Computed values

Compound	Symmetry	Functional	Formation energy [eV atom⁻¹]	measured
cesium chromate	Pnma	BEEF-vdW, with its ensemble's spread	-2.1	formation enthalpy -1430 kJ/mol (298 K, thermochemical tables)
Mo5Ge3	P63/mcm	revTPSS	-0.1	-
TlAsS2	P21/c	HSE06, corrected for spin-orbit coupling	-0.3	-
Mn2Al3Si3O11(OH)3	P21/m	rVV10	-2.4	-